Simulation summary

crystal	symmetry	case	functional	result	lab value
Ta6AuAg	Pm-3	-	GGA-PBEsol	a-axis length 5.179 Å	-
TaAl12(001) surface	Im-3	3.8 Å film	GGA-PBEsol	electronic DOS in a window of about ±0.2 eV centered on the Fermi energy 0.727 states/eV per atom	-
AlOCl	Pmmn	-	r²SCAN+D3(BJ)	atomic volume 15 Å3/atom	volume = 16.71 Å³/atom (diffraction)
rock-salt CaS(001) surface	Fm-3m	8.5 Å film	HSE	VBM depth below vacuum 5.4 eV	-